First-principles data

With r²SCAN, we obtain for GaAlBiSb [Cc, #9] (+3% shear strain between [001] and [010]) (remark: doubtful: the gap is so narrow that the bands may be crossed or inverted) a computed energy gap of 0.13 eV.
Calculations on TaNSe [R-3m, #166] with optPBE-vdW yield an atomic volume of 17.3 Å³/atom.
With rev-vdW-DF2, we obtain for SrZrPd2 [P4/mmm, #123] (-1% biaxial strain in the (001) plane) (remark: without LO-TO splitting) an ω_max(Γ) of 179 1/cm.
Calculations on Sc2HfZn6 [P6/mmm, #191] with GGA-PBEsol yield a second-order elastic constant C33 of 134.9 GPa, a second-order elastic constant C44 of 62.61 GPa, a Poisson's ratio (Voigt–Reuss–Hill average) of 0.229, a polycrystalline longitudinal sound velocity of 5.005 km s⁻¹, a transverse wave speed c_T in a polycrystalline solid of 2.967 km s⁻¹ and a Debye characteristic temperature from elastic data of 384.6 K.
Calculations on Y2BiTe [R-3m, #166] with SevenNet-l3i5 (machine-learned potential) yield a min. optical phonon freq. at Γ (imag. as negative) of 84.75 1/cm.
With GAM, we obtain for LaZrNi2 [Amm2, #38] an atomic volume of 20.1 Å³/atom.
With r²SCAN, we obtain for ZrPt2Se3Te3 [P3m1, #156] a DOS within ~0.2 eV of E_F of 0.203 states/eV per atom.
Calculations on Ba2TiGeO6 [Fm-3m, #225] with r²SCAN (remark: doubtful) yield a reciprocal of the direction-averaged inverse hole effective mass of 1.133 mₑ.
With CHGNet 0.3.0 (machine-learned potential), we obtain for RePd2 [Cmcm] (on the lattice of ReNi2) (remark: without LO-TO splitting) an ω_max(Γ) of 379 1/cm.
With DFT-LDA, we obtain for AuPd [Pmma, #51] (on the lattice of AuAg) a DOS within ~0.4 eV of E_F of 0.980 states/eV per atom.
With GGA-PBEsol, we obtain for barium silicide [P63/mmc, #194] (on the lattice of SrSi2) a DOS within ~0.4 eV of E_F of 0.401 states/eV per atom, an orientationally averaged unscreened plasma frequency of 4.411 eV, an ab-plane unscreened plasma frequency of 4.777 eV, a ħω_p,c of 3.570 eV, a direction-averaged ρλ of 17.15 10⁻¹⁶ Ω m² and a ρλ figure of merit for basal-plane transport of 15.16 10⁻¹⁶ Ω m².
With GGA-PBEsol, we obtain for cadmium gallium oxide [P-42m, #111] an atomic volume of 14.1 Å³/atom.
Calculations on KCuO [I4/mmm, #139] with GGA-PBEsol yield a computed lowest direct bandgap of 1.329 eV.
With HSE12+SOC, we obtain for Mg2AuGa3 [Pmm2, #25] an atomic volume of 18.4 Å³/atom.
Calculations on ZrZnGe2 [P4/nmm, #129] with HSE yield an arithmetic mean of the Voigt and Reuss shear moduli of 71.24 GPa, an isotropic Young's modulus in the Voigt–Reuss–Hill (VRH) scheme of 176.4 GPa, a second-order elastic constant C11 of 207.8 GPa, a second-order elastic constant C12 of 72.53 GPa, a second-order elastic constant C13 of 75.75 GPa and a second-order elastic constant C33 of 155.5 GPa.
With r²SCAN, we obtain for niobium(III) nitride [Pm-3m, #221] an atomic volume of 12.7 Å³/atom. Experimentally, NbN (Fm-3m) has a volume of 10.52 Å³/atom (diffraction).
With GGA-PBEsol, we obtain for ScIn2AlN4 [R3m, #160] (+2% biaxial strain in the (0001) plane) an atomic volume of 11.5 Å³/atom.
Calculations on Ga3Al2P2Sb3 [R3m, #160] with DD-RSH-CAM+SOC yield a computed energy gap of 0.51 eV.
With B3LYP+SOC, we obtain for RbAlPH [P63mc, #186] (-3% biaxial strain in the (0001) plane) an atomic volume of 21.5 Å³/atom.
Calculations on Rb5H4Cl [Immm, #71] with GGA-PBEsol (remark: without LO-TO splitting) yield an ω_max(Γ) of 677 1/cm.
With HSE, we obtain for BaPbGe2O6 [Fm-3m, #225] a m_e* of 0.16 mₑ.
Calculations on Cu3ScIn2O6 [C2/m, #12] with GGA-PBEsol (remark: doubtful: it relaxed to a cell whose proportions differ from the given one's by over 8%) yield an enthalpy of formation of -1.58 eV per atom.
With GGA-PBEsol, we obtain for scheelite SrWO4 [I41/a] a lattice thermal conductivity (κ_xx + κ_yy + κ_zz)/3 at 300 K of 2.396 W/(m·K), a lattice thermal conductivity perpendicular to the c axis at 300 K of 2.472 W/(m·K), a c-axis component of the lattice thermal conductivity tensor at 300 K of 2.244 W/(m·K) and a mean κ_lat of the monoisotopic crystal at T = 300 K of 2.404 W/(m·K). In the lab, it shows a thermal conductivity of 3 W/(m K) (single crystal, 298 K), a thermal conductivity of 3.133 W/(m K) (in the basal plane, 303.15 K, laser flash diffusivity with DSC specific heat) and a thermal conductivity of 2.948 W/(m K) (scheelite, along c).
Calculations on Mg2CdHgTe4 [P3m1] (-1% biaxial strain in the (0001) plane) with GGA-PBEsol yield an energy difference ΔE with respect to the unstrained lattice of 1.436 meV atom⁻¹ and a ⟨σ_∥⟩ (tension positive) of -0.684 GPa.
Calculations on strontium titanium trioxide [P21/m, #11] with GGA-PBEsol yield an atomic volume of 16.1 Å³/atom. In the lab, SrTiO3 (Pm-3m) shows a volume of 11.85 Å³/atom (diffraction).
Calculations on LaSc2Ga3 [P4/mmm, #123] (+0.8% biaxial strain in the (001) plane) with HSE yield a DOS within ~0.2 eV of E_F of 0.372 states/eV per atom, an energy difference ΔE with respect to the unstrained lattice of 1.057 meV atom⁻¹ and a ⟨σ_∥⟩ (tension positive) of 0.883 GPa.
Calculations on ordered Mg0.5Zn0.5S [R-3m, #166] with DD-PBE0 yield a computed lowest direct bandgap of 3.733 eV.
Calculations on Li2NiO2 [Immm] with r2SCAN+rVV10 yield an atomic volume of 9.1 Å³/atom. In experiments on it, the volume is 9.39 Å³/atom (diffraction).
With r²SCAN, we obtain for LaPdIn2Si [Imm2, #44] (remark: without LO-TO splitting) an ω_max(Γ) of 317 1/cm.
With r2SCAN+rVV10, we obtain for TlNbOBr4 [C2] a computed energy gap of 1.29 eV.
With HSE12, we obtain for Ag2HgGeSe3Te [Cm, #8] (at 1 GPa) an atomic volume of 27.3 Å³/atom.
With optB86b-vdW, we obtain for LuTaO4 [Cmcm] (on the lattice of LuVO4) a computed lowest direct bandgap of 4.242 eV.